First-principles data

- cubic Cs2F6HgNa (Fm-3m): r2SCAN net spin moment 0.10 Bohr magnetons per atom
- trigonal Li2Na2O6Os (P-31m): HSE06 calculated bandgap energy 2.49 eV
- orthorhombic MnO4Ti (Cccm): r2SCAN+U heat of formation -2.48 eV per atom
- triclinic C17H12N2O (P-1): r2SCAN+rVV10 E(VB) − E(VB−1) 0.19 eV
- α-FeC2O4·2H2O: r2SCAN+U+rVV10 V/N 9.1 Å^3/atom [measured: volume = 9.97 Å³/atom (293 K, diffraction)]
- trigonal Cl6NaPuTl (P-31c): r2SCAN+U formation energy relative to the convex hull 8 meV per atom, mass density 3.89 g cm⁻³
- hexagonal AsC2STi4 (P-6m2): r2SCAN calculated bandgap energy 0.00 eV
- Cs3Hg2SnBr9 (P-3m1): r2SCAN+rVV10 worst-axis ρ_0λ 222 ×10⁻¹⁶ Ω m²
- monoclinic IrLaO4 (P21/c): r2SCAN DOS at the Fermi level 0.25 per eV per atom
- Ac4N2Se2S (C2/m): r2SCAN+rVV10 shifted to the HSE06 gap refractive index extrapolated to infinite wavelength 2.51, high-frequency dielectric constant 6.31, refractive index n (λ = 589 nm) 2.71, double refraction at long wavelengths 0.083, birefringence at 589 nm 0.115, threshold energy for direct absorption of 1 per micrometer 2.36 eV
- hexagonal Ag2SrZn3 (P6/mmm): r2SCAN DOS at the Fermi level 0.44 per eV per atom
- orthorhombic TmZn3 (Pnma): r2SCAN Re(ε) at 633 nm -3.7, imaginary part of the dielectric function at 633 nm 20
- rhombohedral ordered Hf0.25Zr0.75Sb (R3): r2SCAN nearest-neighbour Hf–Sb distance 2.95 Å, nearest-neighbour Zr–Sb distance 2.95 Å
- tetragonal AgCLa2Ru (P4/mmm): r2SCAN (remark: metallic, and in good metals electrons carry most of the heat) Pugh ratio (K/G) 2.52, longitudinal sound velocity 4.45 km/s, transverse speed of sound 2.27 km/s, mean sound speed 2.54 km/s, Θ_D 268 K, κ_ph,min 0.63 W m-1 K-1
- monoclinic Al2NiZr2 (C2/c): r2SCAN unscreened Drude ħω_p 2.72 eV, minimum Drude plasma frequency over polarization directions 2.04 eV, lowest plasmon frequency 16.18 eV, solar absorptivity of the opaque material 45 %, T_lum (film thickness 10 nm) 31 %, width of the hyperbolic region 0.00 eV
- orthorhombic CaIn4Pt (Cmcm): r2SCAN avg. Bader charge (Ca) 1.39 e, avg. Bader charge (Pt) -1.52 e, avg. Bader charge (In) 0.03 e